Formula; Space group; Case; Functional; Volume [Å³/atom]; experiment
SnGeSe3; No. 14; -; r2SCAN+rVV10; 27.5; -
Hf2RuCu intermetallic; No. 225; -; DFT (PBEsol); 16.6; -
SnPb2SSeTe; Amm2; -; DFT (r2SCAN); 30.1; -
solid hydrogen peroxide (HO); P41212; +1.6% biaxial strain in the (110) plane; HSE06+D3; 7.9; unstrained HO (P41212): volume = 8.24 Å³/atom (diffraction)
scandium sulfide (Sc3S2); No. 166; uniaxial [0001] strain of -1.2%; SevenNet-l3i5 (machine-learned potential); 19.3; -
YInGe2O7; No. 5; -1% (001) biaxial strain; DFT (PBEsol); 13.3; -
MgTaCo2 intermetallic; No. 123; +0.8% (001) biaxial strain; PET-OMat-S (machine-learned potential); 14.4; -
LiSb3O4Cl2; No. 38; -; PBE0; 16.5; -